DFT results

LDA run on ordered AlSe0.75S0.25 (P3m1) finished: electron band mass = 0.47 m_e
GGA-PBE run on ordered YSc1.5AlIn0.5N4 (Pmm2) finished: electron band mass = 0.33 m_e
rSCAN run on HfSSe, ultrathin sheet, +2.25% equibiaxial in-plane strain finished: electron band mass = 0.47 m_e
GFN1-xTB (tight binding) run on MoW2S4Se2 (P3m1), under uniaxial strain of -2% in the [0001] direction finished: electron band mass = 0.82 m_e
GGA-PBE run on RbCs5Br6 (P2/m), using the Cs5RbI6 cell parameters finished: electron band mass = 0.37 m_e
GGA-PBEsol run on ordered Hf0.5Zr0.25Ti0.25O2 (C222), under biaxial strain of +1.2% in the (001) plane finished: electron band mass = 0.90 m_e
LDA run on YGaN2 (Cm), on the lattice of InGaN2 finished: electron band mass = 0.29 m_e
GLLB-SC run on Ga3PAs2 (Cm), under uniaxial strain of +1.2% in the [001] direction finished: electron band mass = 0.06 m_e
GGA-PBE run on Al2Ga6NP7 (Pm), under biaxial strain of -0.8% in the (100) plane finished: electron band mass = 0.16 m_e
PW91 run on ordered Ga0.5Al0.5As (Cm), under uniaxial strain of -0.8% in the [100] direction finished: electron band mass = 0.07 m_e
rev-vdW-DF2 run on P4S5 (P21/m), +5.4% shear strain between [100] and [010] finished: electron band mass = 0.81 m_e
mBJ run on SnZrBa2O6 (P4/mmm), under biaxial strain of +1.2% in the (001) plane finished: electron band mass = 0.34 m_e
rSCAN run on LuLiCs2Cl6 (R-3m), under uniaxial strain of +2.4% in the [11-20] direction finished: electron band mass = 1.20 m_e
PBE+D3 run on InAlO3 (P63/mmc), at 1.5 GPa finished: electron band mass = 0.26 m_e
PBE+D3(BJ) run on ordered GaSe0.25S0.75 (P3m1), under biaxial strain of +1% in the (0001) plane finished: electron band mass = 0.17 m_e
PBE+D3(BJ)-ATM run on SrKCO3F (P-6m2), under uniaxial strain of +1.5% in the [0001] direction finished: electron band mass = 0.61 m_e
GGA-PBE run on Ga2Al2NP3 (Pm) finished: electron band mass = 0.18 m_e
BLYP run on ZnGaInO4 (R3m), under uniaxial strain of -1.2% in the [0001] direction finished: electron band mass = 0.17 m_e; vs experiment: unstrained ZnGaInO4 (R-3m): electron mass = 0.2 m_e (Seebeck coefficient against carrier density)
LDA run on ordered CdS0.2Te0.8 (R3m) (remark: doubtful: the gap is so narrow that the bands may be inverted) finished: electron band mass = 0.05 m_e
mBJ run on ZrHf2SiO8 (Amm2) finished: electron band mass = 3.53 m_e
GFN1-xTB (tight binding) run on AlB3N4 (Imm2), at 1 GPa finished: electron band mass = 1.01 m_e
GGA-PBEsol run on FeBi2ScO6 (R3) (remark: not the ground state; doubtful) finished: electron band mass = 3.37 m_e
LDA run on Sc4GeO8 (C2/m), using the Ga4GeO8 cell parameters finished: electron band mass = 1.99 m_e
GGA-PBEsol run on FeNbSb (F-43m) finished: electron band mass = 0.30 m_e